Calculated properties

Q: What does PBEsol give for the (11-20) facet of NiCu in P-6m2 (8.6 Å slab)?
A: The average DOS within approximately ±0.2 eV of the Fermi level is 1.197 states/eV per atom and the highest spin magnetic moment among all atomic sites is 0.486 μ_B.

Task: estimate the optB88-vdW result for ZrNbN2 in P-6m2.
Answer: average DOS within approximately ±0.2 eV of the Fermi level 0.390 states/eV per atom and average v_F 4.157 10⁵ m/s

Q: What does RPBE+D3 give for the (0 0 1) facet of LiAlSi in P4/nmm (13.2 Å slab)?
A: The average DOS within approximately ±0.2 eV of the Fermi level is 0.175 states/eV per atom.

Q: What does LDA give for the (1 0 0) facet of rutile VO2 (4.5 Å slab)?
A: The average DOS within approximately ±0.2 eV of the Fermi level is 0.412 states/eV per atom, the spin polarization near E_F is 89.53 % and the highest spin magnetic moment among all atomic sites is 0.995 μ_B.

Q: What does LDA give for the (1 1 0) facet of MoSi2-type Au2Al (11.7 Å slab)?
A: The average DOS within approximately ±0.2 eV of the Fermi level is 0.242 states/eV per atom.

Q: What does r2SCAN give for the (1 1 0) facet of CoRuAl2 in P4/mmm (10.3 Å slab)?
A: The average DOS within approximately ±0.2 eV of the Fermi level is 0.664 states/eV per atom.

Task: estimate the r2SCAN result for the (1 1 0) facet of CaF2-type CoSi2 (5.6 Å slab).
Answer: average DOS within approximately ±0.2 eV of the Fermi level 0.470 states/eV per atom

Task: estimate the WC result for a film with its surfaces parallel to the (001) planes of Cu (~11 Å thick).
Answer: average DOS within approximately ±0.2 eV of the Fermi level 0.339 states/eV per atom

Task: estimate the LDA (VWN) result for FeB in Pnma.
Answer: average DOS within approximately ±0.2 eV of the Fermi level 0.822 states/eV per atom, spin polarization near E_F -77.56 % and highest spin magnetic moment among all atomic sites 1.130 μ_B
Measurements on it find an ordered moment of 1.1 μB (for Fe, 4 K, magnetisation).

Task: estimate the optB88-vdW result for the (0 1 0) facet of C54 TiGe2 (4.3 Å slab).
Answer: average DOS within approximately ±0.2 eV of the Fermi level 0.707 states/eV per atom

Task: estimate the PBEsol result for a film with its surfaces parallel to the (001) planes of Ir (approx. thickness 10 Å, Ru instead of the outermost Ir).
Answer: average DOS within approximately ±0.2 eV of the Fermi level 1.169 states/eV per atom

Task: estimate the AM05 result for the (10-10) facet of C14 Laves phase Mg2Cu3Si (12.9 Å slab).
Answer: average DOS within approximately ±0.2 eV of the Fermi level 0.287 states/eV per atom